First-principles data

Hf2GeSiO8 (I-4)
functional: MACE-MPA-0 (machine-learned potential)
G_Hill: 96.48 GPa
Young's modulus (Voigt–Reuss–Hill average): 253.0 GPa
elastic constant C11: 411.2 GPa
elastic constant C12: 168.2 GPa
elastic constant C13: 140.2 GPa
elastic constant C33: 312.1 GPa

PtCoRuSi6 (Imm2), +1.5% biaxial strain in the (100) plane, other dimensions held
functional: LAK
calculated band gap E_g: 0.00 eV

CaSnPbCl6 (P312), +1.2% biaxial strain in the (0001) plane
functional: GGA-PBEsol
m_e*: 0.64 mₑ

L10 iron platinum
functional: GGA-PBE
net magnetization: 1.64 Bohr magnetons per atom
lab value: net moment 1.7 μB/atom

MoW2O9 (Cmmm), -2.25% uniaxial strain along [010]
functional: HSE06@PBE
calculated band gap E_g: 1.88 eV

Ni2OTe (P3m1)
functional: GGA-PBEsol
N(E) within ~0.2 eV of E_F: 0.905 states/eV per atom
mean Fermi speed: 3.167 10⁵ m/s

AlScLa2O6 (P4/mmm), at 7.5 GPa
functional: GGA-PBEsol
remark: without LO-TO splitting
highest-frequency Γ mode without LO–TO splitting: 803 cm⁻¹

PtTe (R-3m)
functional: rev-vdW-DF2
N(E) within ~0.2 eV of E_F: 0.487 states/eV per atom
mean Fermi speed: 7.723 10⁵ m/s

SnPtS3Se (P3m1), -2.4% biaxial strain in the (0001) plane
functional: r2SCAN+rVV10
min. optical phonon freq. at Γ (imag. as negative): 22.21 cm⁻¹

Cu3Au-type PtNi3
functional: WC
net magnetization: 0.58 Bohr magnetons per atom
lab value: saturation moment per atom 0.38 μB (Cu3Au type (L1_2), ordered, annealed, ordered; extrapolated to 0 K)

CaZnO2 (R-3m), R-3m order with 25% unlike pairs
functional: r²SCAN
lattice parameter a: 3.222 Å
lattice constant c: 30.90 Å
density ρ: 4.930 g/cm^3
mean nearest-neighbour (NN) spacing: 2.246 Å

NbW7 (P-4m2)
functional: GGA-PBE
remark: doubtful
N(E) within ~0.2 eV of E_F: 0.463 states/eV per atom

La2Bi (I4/mmm)
functional: GGA-PBEsol
volume per atom: 32.7 Å³ per atom

GeSiN2O (Cm), -2% uniaxial strain along [100]
functional: PET-OMat-S (machine-learned potential)
strain-induced change in total energy: 2.487 meV/atom
axial stress under uniaxial loading (tensile positive): -3.251 GPa

In2AlScO6 (R3), -4.5% uniaxial strain along [0001], other dimensions held
functional: PBEsol0
calculated band gap E_g: 4.98 eV

Bi2LiKO6 (R3m)
functional: GGA-PBE
N(E) within ~0.2 eV of E_F: 1.074 states/eV per atom

Ga2YN3 (P3m1)
functional: r²SCAN
formation enthalpy: -0.80 eV/atom

B2 cesium chloride, +0.5% biaxial strain in the (111) plane
functional: SevenNet-0 (machine-learned potential)
strain-induced change in total energy: 0.092 meV/atom
average in-plane stress (tensile positive): 0.079 GPa

PdRuGe (P4/nmm)
functional: MS2
N(E) within ~0.2 eV of E_F: 1.080 states/eV per atom

Al2Ru (I4/mmm), at 20 GPa
functional: TPSS
min. optical phonon freq. at Γ (imag. as negative): 309.4 cm⁻¹

PtMn2O6 (P4_2/mnm)
functional: PBE+U
lattice parameter a: 4.528 Å
lattice constant c: 9.171 Å

In4Pt4Eu3 (I-43m)
functional: MACE-MPA-0 (machine-learned potential)
remark: without LO-TO splitting
highest-frequency Γ mode without LO–TO splitting: 222 cm⁻¹

VWSe4, sheet
functional: HSE03
calculated band gap E_g: 0.00 eV

Hg2Zn4Se5Te (P3m1)
functional: Stillinger-Weber (force field)
volume per atom: 25.2 Å³ per atom